First-principles data

r²SCANh predicts that Hf2ZrTiO8 in P-42m (-0.5% biaxial strain in the (001) plane) has a computed direct gap Eg,dir of 4.844 eV.

HSE06+D3 predicts that triclinic C18H12N4 in No. 2 (+1.5% biaxial strain in the (001) plane) has a computed direct gap Eg,dir of 2.404 eV.

PBEsol predicts that LiAgAl2Se4 in I-42m has a computed direct gap Eg,dir of 1.537 eV.

PBEsol gives CaWSe4 in I41/a a computed direct gap Eg,dir of 0.373 eV.

LDA gives monoclinic Se2Te in No. 5 a computed direct gap Eg,dir of 0.567 eV.

HSE06 predicts that orthorhombic Ge3SeTe2 in No. 59 (+2% biaxial strain in the (100) plane, other dimensions held) has a computed direct gap Eg,dir of 0.897 eV, an energy relative to the unstrained structure of 3.527 meV/atom and an average in-plane stress (σxx + σyy)/2 (tensile > 0) of 1.147 GPa.

r²SCAN-L gives trigonal ZrPt2Se3Te3 in No. 157 (on the lattice of TiPt2Se3Te3) (remark: doubtful: the gap is so narrow that the bands may be crossed or inverted) a computed direct gap Eg,dir of 0.146 eV.

r²SCAN+D3(BJ) gives monoclinic C2MgN2Se2 in No. 14 (at 3 GPa) a computed direct gap Eg,dir of 3.142 eV.

M06-HF predicts that HfTe2 in I-42d has a computed direct gap Eg,dir of 6.446 eV.

HSE06 predicts that monoclinic ordered Ba0.5Ca0.5Al2O4 in No. 6 (-0.75% biaxial strain in the (100) plane) has a computed direct gap Eg,dir of 6.198 eV, a median photon energy of the optical transitions of 14.00 eV, an energy relative to the unstrained structure of 1.221 meV/atom and an average in-plane stress (σxx + σyy)/2 (tensile > 0) of -2.061 GPa.

evGW0@PBEsol gives HfSn2PtS8 in P3m1 (+1.2% biaxial strain in the (0001) plane) a computed direct gap Eg,dir of 2.183 eV and a median photon energy of the optical transitions of 5.355 eV.

LDA gives a two-dimensional (2D) nanosheet of ordered PbS0.5Se0.5 (+0.8% biaxial strain in its plane) a computed direct gap Eg,dir of 1.228 eV.

HSEsol gives chalcopyrite MgSiAs2 a computed direct gap Eg,dir of 1.753 eV. In the lab, MgSiAs2 (I-42d) shows a band gap of 1.83 eV.

PBEsol predicts that α-Y2Si2O7 has a computed direct gap Eg,dir of 4.898 eV.

PBEsol gives monoclinic Bi4SnS4 in No. 12 (remark: doubtful: the gap is so narrow that the bands may be crossed or inverted) a computed direct gap Eg,dir of 0.053 eV.

GW (G0W0@r²SCAN) predicts that B-Ta2O5 (+1% biaxial strain in the (001) plane) has a computed direct gap Eg,dir of 4.805 eV. In the lab, unstrained Ta2O5 (Amm2) shows a band gap of 4.0 eV (powder, diffuse reflectance).

HSE06+D3(BJ) gives orthorhombic ScHSSe in No. 36 (+3% biaxial strain in the (010) plane) a computed direct gap Eg,dir of 2.486 eV, a hole effective mass mh* harmonically averaged over directions of 0.683 m₀ and a median photon energy of the optical transitions of 6.030 eV.

M11 gives monoclinic ordered AlP0.4As0.4Sb0.2 in No. 5 (on the lattice of Ga5P2As2Sb) a computed direct gap Eg,dir of 6.227 eV.

HSE06+D3 gives trigonal CaAt2 in No. 164 (+1% biaxial strain in the (0001) plane) a computed direct gap Eg,dir of 3.826 eV, a hole effective mass mh* harmonically averaged over directions of 0.606 m₀, an energy relative to the unstrained structure of 0.766 meV/atom and an average in-plane stress (σxx + σyy)/2 (tensile > 0) of 0.292 GPa.

r²SCAN0 predicts that orthorhombic Ga4Al3N3As4 in No. 44 has a computed direct gap Eg,dir of 1.590 eV.

rVV10 gives triclinic CH6N3O4Re in No. 2 (at 4 GPa) a computed direct gap Eg,dir of 2.950 eV.

r²SCAN+D3(BJ) predicts that trigonal TiPt2S3Se3 in No. 156 (+0.8% biaxial strain in the (0001) plane) has a computed direct gap Eg,dir of 0.309 eV.

RS-DDH gives monoclinic CdBr3 in No. 5 a computed direct gap Eg,dir of 4.350 eV.

HSE06 gives Cd3S2Te in Cm (+4.5% biaxial strain in the (001) plane) a computed direct gap Eg,dir of 1.380 eV and an average in-plane stress (σxx + σyy)/2 (tensile > 0) of 3.656 GPa.

RS-DDH gives tetragonal BeCdO2 in No. 122 a computed direct gap Eg,dir of 3.394 eV.

PBEsol predicts that trigonal Ba2ZnO3 in No. 164 has a computed direct gap Eg,dir of 2.345 eV.

PBEsol predicts that TiSi3C4 in Amm2 has a computed direct gap Eg,dir of 1.608 eV.

M06-HF predicts that monoclinic Sc4Te3S4 in No. 12 has a computed direct gap Eg,dir of 6.549 eV.

r²SCAN+D3(BJ) predicts that monoclinic NbOBrI2 in No. 12 (+1% biaxial strain in the (010) plane, other dimensions held) has a computed direct gap Eg,dir of 0.888 eV.

HSE06 gives trigonal AgAlS2 in No. 156 (+1% uniaxial strain along [11-20]) a computed direct gap Eg,dir of 2.962 eV, an energy relative to the unstrained structure of 0.583 meV/atom and an applied uniaxial stress (σ > 0 for tension) of 1.024 GPa. When unstrained AgAlS2 (chalcopyrite, I-42d) is measured, the band gap is 3.13 eV.

LDA predicts that thiourea (CH4N2S) in No. 62 (at 4.5 GPa) has a computed direct gap Eg,dir of 2.713 eV.

AK13 gives stannite Ag2ZnSnS4 a computed direct gap Eg,dir of 1.347 eV.